ordered Mg0.125Cd0.875Se0.375Te0.625 (No. 8), V_Se^{0} defect (site 1 of 2), calculated in a cell of 32 atoms by DFT (r2SCAN) -> calculated widest DOS gap near the Fermi level EF 1.221 eV, calculated HOMO-LUMO energy gap ΔEHL 1.221 eV
Cd5Zn3SSe7 (R3m), neutral Zn vacancy (site 3 of 3), 48-atom cell by hybrid DFT (HSE06) (remark: doubtful) -> calculated widest DOS gap near the Fermi level EF 1.532 eV
LuH2O2Cl (No. 62), N_O defect (site 2 of 2), x_N = 12.5% by hybrid DFT (HSE06) -> calculated widest DOS gap near the Fermi level EF 2.894 eV, calculated HOMO-LUMO energy gap ΔEHL 2.399 eV, total magnetic moment per cell 1 μB
lanthanum yttrium nitride LaY5N6 (No. 12), Sc_La defect, on 1 of 4 sublattice sites by hybrid DFT (HSE06) -> calculated widest DOS gap near the Fermi level EF 1.056 eV, calculated HOMO-LUMO energy gap ΔEHL 1.056 eV
HMnOCl (Cmc21) by hybrid DFT (HSE06) -> calculated widest DOS gap near the Fermi level EF 4.421 eV, calculated HOMO-LUMO energy gap ΔEHL 4.421 eV, maximum site-projected spin moment 4.445 μB
strontium chromium fluoride SrCrF5 (No. 15), Cl_F defect (site 3 of 3), on 1 of 20 sublattice sites by hybrid DFT (HSE06) -> calculated widest DOS gap near the Fermi level EF 4.361 eV, calculated HOMO-LUMO energy gap ΔEHL 4.361 eV, total magnetic moment per cell 12 μB, maximum site-projected spin moment 2.554 μB
Pb8S3SeTe4 (R-3m), neutral Se-on-S antisite, 32-atom cell by r2SCAN50 -> calculated widest DOS gap near the Fermi level EF 2.710 eV, calculated HOMO-LUMO energy gap ΔEHL 2.710 eV
InCuHfSe3 (Cmcm), neutral Cu-on-Hf antisite, 36-atom cell by DD-PBE0 -> calculated widest DOS gap near the Fermi level EF 0.607 eV, calculated HOMO-LUMO energy gap ΔEHL 0.000 eV
strontium tin fluoride SrSnF6 (No. 148), Al_Sn defect, on 1 of 4 sublattice sites by DFT-PBEsol -> calculated widest DOS gap near the Fermi level EF 5.266 eV, calculated HOMO-LUMO energy gap ΔEHL 0.000 eV
Pb5CdSe3Te3 (No. 1), Te_Pb^{0} defect (next to 5 Se and 1 Te), calculated in a cell of 24 atoms by DFT-PBEsol -> calculated widest DOS gap near the Fermi level EF 0.392 eV, calculated HOMO-LUMO energy gap ΔEHL 0.392 eV
HfTiO4 (P21), neutral O vacancy (site 4 of 4), 24-atom cell by DFT (r2SCAN) -> calculated widest DOS gap near the Fermi level EF 2.086 eV, calculated HOMO-LUMO energy gap ΔEHL 0.816 eV; vs measured: HfTiO4 (orthorhombic, Pbcn): optical gap 3.42 eV (nanostructure, nanocrystalline sputtered film, allowed indirect transition, optical transmission)
hafnium zirconium sulfide HfZr2S6 (No. 148) by HSE06+D3(BJ) -> calculated widest DOS gap near the Fermi level EF 1.726 eV, calculated HOMO-LUMO energy gap ΔEHL 1.726 eV
ScOF (No. 92), Cl_O defect, x_Cl = 25% by DD-r2SCANH -> calculated widest DOS gap near the Fermi level EF 5.552 eV, total magnetic moment per cell 1 μB, maximum site-projected spin moment 0.213 μB
stannite Cu2ZnGeS4 (No. 121), Si_Ge defect, on 1 of 5 sublattice sites by DFT (r2SCAN) -> calculated widest DOS gap near the Fermi level EF 0.901 eV, calculated HOMO-LUMO energy gap ΔEHL 0.901 eV; vs measured: undoped Cu2ZnGeS4 (stannite, I-42m): band gap 2.25 eV (300 K, direct)
glaserite-type Rb1.5Na0.5RuO4 by hybrid DFT (HSE06) -> calculated widest DOS gap near the Fermi level EF 2.432 eV, calculated HOMO-LUMO energy gap ΔEHL 2.432 eV, maximum site-projected spin moment 0.935 μB
perovskite CdSnO3 by vdW-DF-cx -> calculated widest DOS gap near the Fermi level EF 0.851 eV, calculated HOMO-LUMO energy gap ΔEHL 0.851 eV; vs measured: band gap 3.0 eV (powder)
In2Al4AsSb5 (No. 1) by hybrid DFT (HSE06) -> calculated widest DOS gap near the Fermi level EF 0.982 eV, calculated HOMO-LUMO energy gap ΔEHL 0.982 eV
Rb2ThAg2Se4 (C2/m), neutral Se-on-Ag antisite, 27-atom cell by hybrid DFT (HSE06) -> calculated widest DOS gap near the Fermi level EF 1.831 eV, calculated HOMO-LUMO energy gap ΔEHL 0.000 eV
ordered Sc0.5In0.25Al0.25N (No. 99) by hybrid DFT (HSE06) -> calculated widest DOS gap near the Fermi level EF 1.254 eV, calculated HOMO-LUMO energy gap ΔEHL 1.254 eV
scandium sulfide Sc2S3 (No. 70), Pt_Sc defect (site 1 of 2), on 1 of 16 sublattice sites by hybrid DFT (HSE06) -> calculated widest DOS gap near the Fermi level EF 0.924 eV, calculated HOMO-LUMO energy gap ΔEHL 0.924 eV, total magnetic moment per cell 1 μB, maximum site-projected spin moment 0.449 μB; vs measured: undoped Sc2S3 (Fddd): band gap 2.53 eV (powder, diffuse reflection spectroscopy)
strontium nitride SrN6 (No. 70), O_i^{0} defect, calculated in a cell of 56 atoms by PBE0 -> calculated widest DOS gap near the Fermi level EF 4.613 eV, calculated HOMO-LUMO energy gap ΔEHL 4.613 eV
perovskite KTaO3, As_Ta defect, x_As = 12.5% by evGW@r2SCAN (remark: doubtful: the k-mesh, or the interpolation on it, may be too coarse) -> calculated widest DOS gap near the Fermi level EF 3.457 eV, calculated HOMO-LUMO energy gap ΔEHL 3.457 eV; vs measured: undoped KTaO3 (perovskite, Pm-3m): band gap 3.5 eV
barium magnesium antimonide BaMg2Sb2 (No. 15), Mg_Sb^{0} defect, calculated in a cell of 40 atoms by hybrid DFT (HSE06) -> calculated widest DOS gap near the Fermi level EF 0.506 eV, calculated HOMO-LUMO energy gap ΔEHL 0.506 eV, total magnetic moment per cell 1 μB, maximum site-projected spin moment 0.052 μB
ordered Sn0.1Si0.9 (No. 8), Al_Si defect (site 4 of 5), on 1 of 45 sublattice sites by hybrid DFT (HSE06) -> calculated widest DOS gap near the Fermi level EF 0.425 eV, calculated HOMO-LUMO energy gap ΔEHL 0.000 eV